Simulation summary

We ran r2SCAN+U+rVV10 on Li$_2$TiCl$_4$ in No. 74 and found that its spin polarisation of the current along its most favourable direction is 0.0 %, its maximum altermagnetic spin splitting is 0.00 eV, its mean altermagnetic spin-splitting energy ⟨ΔE⟩ is 0.000 eV and its E(lowest non-altermagnetic order) − E(lowest altermagnetic order) is -0.2 meV per magnetic atom.

When Ca$_3$Fe$_7$O$_{13}$ in No. 8 is calculated with r2SCAN+U, the heat of formation is -2.02 eV atom⁻¹.

When NaCaScF$_6$ in No. 147 is calculated with DFT-HSE06, the theoretical smallest direct band-gap energy E$_g$,dir is 8.68 eV.

When La2NiMnO6 in I4/m is calculated with DFT-PBE, the maximum local magnetic moment is 2.55 Bohr magnetons, the magnetization is 0.50 T and the min(E$_{non}$-FM) − E$_{FM}$ is 20 meV per magnetic atom. When La2NiMnO6 (P21/c) is measured, the saturation moment per atom is 0.424 μB (polycrystal, magnetisation at 5 K and 5 T). When La2NiMnO6 (double perovskite) is measured, the ordered moment is 3 μB (ceramic, for Mn, neutron diffraction).

We ran DFT-r2SCAN on Nb$_2$Co$_4$InGa in No. 166 and found that its net spin moment is 0.50 μB/atom.

We ran DFT-r2SCAN on YbZnPb in No. 186 and found that its theoretical density is 10.25 g/cm^3, its signed distance to the hull of all other phases (positive above) is -6 meV/atom, its cohesive energy of the solid is 2.58 eV atom⁻¹ and its D(E$_F$) is 0.25 per eV per atom.

We ran r2SCAN with spin-orbit coupling, self-consistent on NaRuCl6 in R-3m and found that its MCA constant K from self-consistent r2SCAN calculations is 0.15 MJ/m³ and its magnetocrystalline anisotropy energy per magnetic site in r2SCAN with self-consistent spin-orbit coupling is 0.209 meV.

We ran HSE06, on r2SCAN's cells on Cs$_3$OCl in No. 63 and found that its rate of change of the HSE06 band gap with pressure is 143.1 meV per GPa.

When ordered Rb$_{0.2}$Li$_{0.8}$F in No. 63 is calculated with r2SCAN0, the net spin moment is 0.00 μB/atom.

We ran DFT-HSE06 on LaLuS$_3$ in No. 63 and found that its theoretical energy band gap is 1.50 eV.

We ran DFT-PBE on HfSi3C4 in P3m1 and found that its theoretical density is 5.69 g/cm^3, its signed distance to the hull of all other phases (positive above) is 267 meV/atom and its cohesive energy of the solid is 6.56 eV atom⁻¹.

When perovskite NaZnF$_3$ is calculated with DFT-r2SCAN, the shear modulus is 35 GPa and the Young's modulus is 92 GPa.

When Li$_3$RhO$_3$ in No. 2 is calculated with DFT-r2SCAN, the theoretical density is 4.61 g/cm^3, the signed distance to the hull of all other phases (positive above) is 15 meV/atom and the cohesive energy of the solid is 4.32 eV atom⁻¹.

When Ac2MnFeO6 in P-1 is calculated with r2SCAN+U, the atomic volume is 12.5 Å³/atom.

We ran DFT-r2SCAN on UZr$_2$O$_6$ in No. 137 and found that its V$_{avg}$ (vs. Li, lower cutoff 0.05 V) is 0.45 V, its gravimetric Li capacity (0.05 V lower cut-off) is 262 mAh/g and its volume expansion on discharge to 0.05 V vs. Li metal is 49 %.

When rhombohedral CrCl$_3$ is calculated with r2SCAN+rVV10 (remark: the magnetic order is undecided), the net spin moment is 0.75 μB/atom. Experimentally, it has a saturation moment per atom of 0.75 μB (rhombohedral low-temperature phase, in a saturating field, 2 K, magnetization).